Calculated properties

We ran DFT-PBE on W6Ta (space group Fmmm) and found that its D_calc is 18.57 g/cm³, its mean nearest-neighbor separation is 2.751 Å, its cell length a is 3.199 Å, its length of lattice vector b is 4.536 Å, its c-axis length is 31.65 Å and its average Ta-site bond length (8 nearest neighbors) is 2.798 Å. Measurements on TaN (P63/mmc) find a = 3.048, c = 4.918 Å (diffraction). Measurements on TaN (hexagonal, P-62m) find a density of 14.1 g/cm³ (directly measured, not X-ray density). When tantalum nitride (TaN) (space group P6_3/mmc) is calculated with DFT-PBE, the D_calc is 15.04 g/cm³, the mean nearest-neighbor separation is 2.219 Å, the cell length a is 2.969 Å, the c-axis length is 5.637 Å and the average Ta-site bond length (6 nearest neighbors) is 2.219 Å. We ran DFT-PBEsol on Ge2ZrHfO6 (space group P4/mmm) and found that its D_calc is 6.283 g/cm³, its mean nearest-neighbor separation is 2.198 Å, its cell length a is 4.072 Å, its c-axis length is 8.146 Å and its average Hf-site bond length (6 nearest neighbors) is 2.031 Å. Experiment gives GeSSe (β) a density of 3.6 g/cm³ (phase obtained by shock compression). When GeSSe (space group P2_1/m) is calculated with PBE+D3(BJ), the D_calc is 4.893 g/cm³, the mean nearest-neighbor separation is 2.462 Å, the cell length a is 5.858 Å, the length of lattice vector b is 3.506 Å, the c-axis length is 6.070 Å and the conventional unit-cell parameter β is 90.65 °. We ran DFT-PBE on BaCaCu2Se4 (space group P4/mmm) and found that its D_calc is 4.989 g/cm³, its mean nearest-neighbor separation is 2.662 Å, its cell length a is 4.925 Å, its c-axis length is 8.513 Å and its average Ba-site bond length (8 nearest neighbors) is 3.376 Å. We ran rVV10 on Pt3NbS4Se4 (space group P2/m) and found that its D_calc is 7.334 g/cm³, its mean nearest-neighbor separation is 2.517 Å, its cell length a is 6.313 Å, its length of lattice vector b is 3.658 Å, its c-axis length is 11.00 Å and its conventional unit-cell parameter β is 90.30 °. When LiNbO3 (ilmenite, R3c) is measured, the density is 4.628 g/cm³ (single crystal). We ran DFT-PBEsol on lithium niobate (LiNbO3) (space group Pm-3m) and found that its D_calc is 4.062 g/cm³, its mean nearest-neighbor separation is 2.125 Å, its cell length a is 3.924 Å and its average Li-site bond length (12 nearest neighbors) is 2.775 Å. When AlGaIn2S6 (space group R3) (R3-type order, 50% pairs of dissimilar atoms) is calculated with DFT-PBEsol, the D_calc is 4.377 g/cm³, the mean nearest-neighbor separation is 2.434 Å, the cell length a is 6.325 Å and the c-axis length is 34.08 Å. We ran DFT-PBEsol on ordered TaSi0.5Ge0.5 (space group Pmmm) and found that its D_calc is 12.06 g/cm³, its mean nearest-neighbor separation is 2.603 Å, its cell length a is 3.526 Å, its length of lattice vector b is 3.829 Å, its c-axis length is 4.717 Å and its average Ta-site bond length (12 nearest neighbors) is 2.862 Å. We ran DFT-r2SCAN on Sn2ZrGeS4Se4 (space group C2) and found that its D_calc is 3.898 g/cm³, its mean nearest-neighbor separation is 2.378 Å, its cell length a is 8.487 Å, its length of lattice vector b is 10.03 Å, its c-axis length is 8.469 Å and its conventional unit-cell parameter β is 91.64 °. As measured, Mg3Bi2 (P-3m1) has a density of 5.945 g/cm³ (298 K) and a = 4.68, c = 7.42 Å (D5_2 type). When alpha-magnesium bismuthide is calculated with DFT-PBEsol, the D_calc is 5.924 g/cm³, the mean nearest-neighbor separation is 2.955 Å, the cell length a is 4.656 Å, the c-axis length is 7.328 Å and the average Bi-site bond length (7 nearest neighbors) is 3.018 Å. When PdCoSi4 (space group R-3m) is calculated with DFT-PBE, the D_calc is 5.325 g/cm³, the mean nearest-neighbor separation is 2.346 Å, the cell length a is 3.878 Å, the c-axis length is 39.90 Å and the average Pd-site bond length (8 nearest neighbors) is 2.496 Å.